First-principles data

Within PBE+D3(BJ), PbSnP2 (R3m, rhombohedral) is found to have a mean electron effective mass of 0.39 m_e.
Within PET-OMAD-S (machine-learned potential), C15 ZrMo2 (-1.6% uniaxial strain along [110]) is found to have a volume of 17.7 Å³/atom. Measurements on unstrained ZrMo2 (Fd-3m) find a volume of 18.15 Å³/atom (diffraction).
Within r²SCAN, In2AsSb (P-4m2, tetragonal) is found to have a density of 5.566 g/cm³, a mean distance to the nearest neighbour of 2.714 Å, a lattice constant a of 4.480 Å, a lattice constant c of 6.337 Å and a mean distance from the In site to its 4 nearest neighbours of 2.745 Å.
Within MACE-MPA-0 (machine-learned potential), Pb8S7Se (P2/m, monoclinic) is found to have a volume of 27.6 Å³/atom.
Sb2SSeTe (R3m) was studied in PET-OMAD-S+D3(BJ) (machine-learned potential), where its lowest optical phonon at the zone centre (negative if imaginary) equals 57.73 cm⁻¹.
PbSiC2 (P63mc) was studied in GGA-PBEsol (remark: without LO-TO splitting), where its highest zone-center phonon frequency equals 879 cm-1.
cubic La2O3 was studied in SevenNet-l3i5+D3(BJ) (machine-learned potential), where its volume equals 18.2 Å³/atom. As measured, La2O3 (Ia-3) has a volume of 18.62 Å³/atom (diffraction).
Within GGA-PBEsol, Na3AlCSe (Ima2, orthorhombic) (+1% biaxial strain in the (001) plane) is found to have a volume of 20.2 Å³/atom.